Computed values

HSE06@PBE predicts that ordered KCl0.5I0.5(11-20) (space group R-3m) (t_film = 9.1 Å) has an electron affinity of 1.33 eV. GGA-PBE gives In3Ga4AlN8 (space group Pm) a lattice constant a of 5.802 Å, a lattice constant b of 3.329 Å, a lattice constant c of 10.85 Å and a β of the conventional cell of 90.52 °. vdW-DF2 gives B1 silver bromide a volume of 27.9 Å³/atom. Experimentally, it has a volume of 24.07 Å³/atom (diffraction). PBEsol+D3(BJ) gives the (10-10) surface of layered hexagonal AlN (space group P63/mmc) (8.6 Å film) (remark: doubtful: it includes the strain energy of another functional's geometry) a surface energy of 2.46 J/m2. rev-vdW-DF2 gives a free-standing 2D crystal of CoFeSeTe (space group Pmm2) (thickness of 2 layers) (remark: doubtful) a mean distance to the nearest neighbour of 2.334 Å, a height between the outermost atoms of 8.636 Å and a mean spacing of the layers of 5.673 Å. vdW-DF predicts that InNi2Sb(010) (space group Pmn21) (t_film = 6.1 Å) has a surface energy of 0.77 J/m2. GGA-PBEsol gives a neutral C-site vacancy (V_C) (site 3 of 6) in SnSi5C6 (space group P3m1) (48-atom simulation cell) a mean outward shift of the defect site's first shell of neighbours of 0.010 Å and a largest shift of a host atom of 0.160 Å. GGA-PBEsol predicts that an Ag-for-Cu substitution (Ag_Cu) in SnCu3 (space group P63/mmc) (site fraction 1/18) has a lattice constant a of 5.502 Å, a lattice constant c of 4.288 Å, a mean distance from the doped site to its 12 nearest neighbours of 2.748 Å and a change in volume per atom of 1.909 %. SCAN predicts that the (0001) surface of 4H-Ge (space group P63/mmc) (13.1 Å film, hydrogen-capped) has an electron affinity of 4.10 eV. r²SCAN predicts that MoTiSi (space group Ima2) has a lattice constant a of 4.949 Å, a lattice constant b of 6.018 Å and a lattice constant c of 5.958 Å. r²SCAN predicts that ordered Bi2Se0.5S2.5 (space group P21/m) has a mean electronic relative permittivity of 11.32 and a long-wavelength refractive index (mean over directions) of 3.364. GGA-PBEsol predicts that a (0001) film of ScCd3 (about 10 Å thick) has a calculated band gap of 0.00 eV. r²SCAN gives Hf2SnGeO8 (space group Immm) a longitudinal speed of sound in a polycrystal of 6.766 km/s, a transverse speed of sound in a polycrystal of 3.674 km/s and an elastic Debye temperature of 538.5 K. PET-OMat-S (machine-learned potential) gives zinc-blende GaN (space group F-43m) a formation energy of -0.52 eV/atom. Experiment gives GaN (P63mc) a formation enthalpy of -130 kJ/mol, or -0.67 eV per atom (a quantity whose measured values have been debated). GGA-PBE predicts that Co substituting for Pd in Cs4PdPtC4 (space group P-3m1) (1 in 4) (remark: doubtful) has a net spin moment of the cell of 1.001 μB. GGA-PBEsol predicts that an In-for-Sn substitution (In_Sn) in tetragonal rutile tin dioxide (site fraction 1/8) has a substitution energy of 2.36 eV. GGA-PBEsol predicts that B11 CuTi(001) (t_film = 17.8 Å) has a work function of 4.19 eV. MACE-MPA-0 (machine-learned potential) predicts that orthorhombic NiTiSi(001) (t_film = 10.5 Å) has a surface energy of 2.47 J/m2. GGA-PBEsol predicts that β-sodium thioantimonate(001) (t_film = 14.2 Å) has an ionization potential of 6.15 eV. r²SCAN predicts that thorium germanate (space group I41/a) has a volume of 12.8 Å³/atom. Measurements on ThGeO4 (I41/amd) find a volume of 14.24 Å³/atom (diffraction). GGA-PBEsol gives ordered Mg0.25Cd0.25Zn0.5O(010) (space group Cm) (t_film = 8.3 Å) an electron affinity of 4.51 eV. PBE+D3(BJ) gives GaInNSb(11-20) (space group P3m1) (t_film = 7.7 Å) (remark: doubtful: it includes the strain energy of another functional's geometry) a surface energy of 0.35 J/m2. GGA-PBEsol predicts that MoNbSe4 (space group P-6m2) has a density of states within about 0.4 eV of the Fermi level of 0.392 states/eV per atom. rev-vdW-DF2 gives WMoTe4 (space group C2/m) (remark: doubtful) a hole mass (harmonic mean over directions) of 1.521 m_e. LDA gives ordered InSe0.5S0.5 (space group P-3m1) (remark: doubtful: it includes the strain energy of another functional's geometry) a formation energy of -0.55 eV/atom. GGA-PBE predicts that a film, in (10-10) orientation, of tantalum hemicarbide (approximately 8 Å thick) has a density of states within about 0.2 eV of the Fermi level of 0.836 states/eV per atom. GGA-PBEsol predicts that L10 FeNi(110) (space group P4/mmm) (t_film = 3.5 Å) has a work function of 4.76 eV. PBE+D3(BJ) gives Cs2CdClF3 (space group Immm) an electron effective mass of 0.51 m_e. GGA-PBEsol gives an Al-for-Sn substitution (Al_Sn) (4-fold site) in Sn2Si4C5Ge (space group Pm) (site fraction 1/4) a density of states within about 0.4 eV of the Fermi level of 0.082 states/eV per atom. LDA predicts that a substitutional vanadium atom (11-fold site) in omega-phase titanium (site fraction 1/36) has a density of states within about 0.4 eV of the Fermi level of 1.113 states/eV per atom. GGA-PBEsol gives ordered NbAs0.5P0.5 (space group Imm2) (biaxial ε_∥ = -0.75% on (001) ≡ {001}_tet) a lattice constant a of 3.329 Å, a lattice constant b of 3.377 Å and a lattice constant c of 11.53 Å. GGA-PBE predicts that a W-for-Ta substitution (W_Ta) (site 1 of 3) in Ta5Zr2C7 (space group P-1) (site fraction 1/10) has a density of states within about 0.4 eV of the Fermi level of 0.296 states/eV per atom.